DFT results

r2SCAN+SOC run on hexagonal hafnium platinum germanide (HfPtGe) [P6_3mc, hexagonal] finished: D(E) averaged from about 0.2 eV below to about 0.2 eV above EF = 0.230 states/eV per atom
DD-r2SCANH run on triclinic GaBr2I [P-1, triclinic], at p = 6 GPa finished: calculated bandgap energy = 3.90 eV
PBEsol run on tetragonal Fr4Na4Te3Se [I4mm, tetragonal], uniaxial [110] strain of +3%, laterally clamped (remark: without LO-TO splitting) finished: maximum zone-center phonon frequency (no LO-TO splitting) = 179 cm⁻¹
r2SCAN run on rhombohedral Sc2SeO [R-3m, rhombohedral] finished: D(E) averaged from about 0.2 eV below to about 0.2 eV above EF = 0.162 states/eV per atom, average Fermi velocity = 2.650 10⁵ m/s
PBEsol run on cubic intermetallic Hf2MoFe [Fm-3m, cubic] finished: bulk modulus K = 177 GPa
PBEsol run on MnFe3Ni2Ge2 [Fmmm] (remark: without LO-TO splitting) finished: maximum zone-center phonon frequency (no LO-TO splitting) = 305 cm⁻¹
PBEsol run on tetragonal zirconium cobalt nickel silicide (ZrCoNiSi2) [I-4m2, tetragonal], -2% [001] uniaxial strain finished: total magnetic moment per atom = 0.13 Bohr magnetons per atom
HSE06 run on ReRh2 [Immm] finished: calculated bandgap energy = 0.00 eV
r2SCAN run on SrRh2B2 [Fddd] finished: V/N = 15.1 Å3/atom; vs expt.: volume = 15.02 Å³/atom (diffraction)
PBEsol+SOC run on CoPdNi4 [P2/m] finished: D(E) averaged from about 0.4 eV below to about 0.4 eV above EF = 1.445 states/eV per atom, highest spin magnetic moment among all atomic sites = 1.832 μB, largest absolute orbital contribution to an atom's magnetic moment = 0.098 μB
r2SCAN+SOC run on tetragonal intermetallic VMo3Cu4Al4 [I4mm, tetragonal], at p = 8 GPa finished: D(E) averaged from about 0.4 eV below to about 0.4 eV above EF = 0.442 states/eV per atom
PBEsol run on wurtzite BP, -1.2% [0001] uniaxial strain finished: static dielectric constant ε0 = 9.4; vs expt.: unstrained BP (zincblende, F-43m): static permittivity = 11 (300 K)